Simulation summary

* Ni3PtAs8 (No. 148): PBEsol atomic volume 16 A^3/atom
* ZrTiCu2Si4 (No. 99): BLYP formation energy from the elements -0.3 eV per atom
* TiVGe (Pmm2): PBEsol (remark: doubtful) direction-averaged Drude plasma frequency 3.464 eV
* LaCoH6 (No. 166), -1% biaxial strain in the (0001) plane: PBEsol strain-induced change in total energy 1.027 meV per atom, avg. in-plane stress (+ = tension) -1.827 GPa
* PbSiS4 (I-4): optB88-vdW (remark: doubtful: it relaxed to a cell whose proportions differ from the given one's by over 8%) conduction-band effective mass 0.41 m_0
* Ag3Al5 (No. 10): rev-vdW-DF2 average DOS within approximately ±0.2 eV of the Fermi level 0.317 states/eV per atom
* AgGeBi (P3m1): HSE06 (remark: doubtful: the cell's symmetry or starting geometry may have kept it from a lower structure) average DOS within approximately ±0.2 eV of the Fermi level 0.342 states/eV per atom, mean carrier speed at the Fermi energy 9.461 10⁵ m/s
* La3MnSb (P4mm): r2SCAN-L formation energy from the elements -0.4 eV per atom
* CuC2NH2Br (No. 2), +2.4% biaxial strain in the (010) plane: HSE06+D3(BJ) (remark: without LO-TO splitting) highest-frequency Γ mode without LO–TO splitting 3222 cm⁻¹
* La6Zn4AlGa (I4/mmm): WC (remark: doubtful: it includes the strain energy of another functional's geometry) enthalpy of mixing ΔH_mix from the P4/mmm end members La3Zn2Ga and La3Zn2Al 2.161 meV per atom
* Na2InGaSe4 (No. 82), at 0.5 GPa: PBE0-1/3 lowest optical phonon frequency at Γ (imaginary shown as negative) 55.12 cm⁻¹
* Sr3VAsO8 (R3m): PBEsol maximum zone-centre vibrational frequency of the computational cell 885.1 cm⁻¹
* rhombohedral barium titanate (No. 160): PET-OMAD-S+D3(BJ) (machine-learned potential) mean κ_lat (T = 300 K) 6.060 W/(m·K), lattice thermal conductivity perpendicular to the c axis at 300 K 6.426 W/(m·K), κL,c(300 K) 5.328 W/(m·K), average lattice thermal conductivity of the isotopically pure crystal at 300 K 6.085 W/(m·K) [observed: BaTiO3 (P4mm): thermal conductivity = 2.9 W/(m K) (322 K), thermal conductivity = 5.5 W/(m K) (in the basal plane, 300 K, steady state), thermal conductivity = 2.6 W/(m K) (single crystal, along c, 295 K, frequency-domain thermoreflectance)]
* LaAgCdSb2 (P3m1), at 2 GPa: r2SCAN atomic volume 28 A^3/atom
* LaCu5 (No. 216): r2SCAN formation energy from the elements -0.1 eV per atom [observed: LaCu5 (P6/mmm): formation enthalpy = -75.7 kJ/mol (298 K)]
* Hg4S3Te (No. 38): r2SCAN (remark: without LO-TO splitting) highest-frequency Γ mode without LO–TO splitting 260 cm⁻¹
* HgCPN (No. 11): rVV10 isotropic aggregate VS 1.182 km/s, θD from the mean sound velocity 143.4 K
* Tl3In2Cl2Br3 (No. 8): PBEsol G_VRH 6.72 GPa, Hill Young's modulus EH 18.26 GPa, maximum zone-centre vibrational frequency of the computational cell 127.3 cm⁻¹, Voigt-Reuss-Hill Poisson ratio ν_VRH 0.359, polycrystalline longitudinal elastic wave velocity vl 2.306 km/s, isotropic aggregate VS 1.082 km/s
* trirutile zinc tantalate: PBEsol lowest optical phonon frequency at Γ (imaginary shown as negative) 33.80 cm⁻¹
* PdSiS4 (C2/m): rVV10 (remark: doubtful) conduction-band effective mass 0.42 m_0
* CsZn2BO3Cl2 (R32): PBEsol conduction-band effective mass 0.48 m_0
* GeSi2 (No. 141), -1% uniaxial strain along [100]: TASK calculated band gap 0.8 eV
* NbPtPd4 (P2/m): HSE06 calculated band gap 0.0 eV
* RbLi2ScAs2 (No. 164): SG4 hole effective mass (harmonic mean over directions) 0.416 m_0, G_VRH 24.17 GPa, Hill Young's modulus EH 59.07 GPa, elastic stiffness constant C11 86.36 GPa, elastic stiffness constant C12 15.81 GPa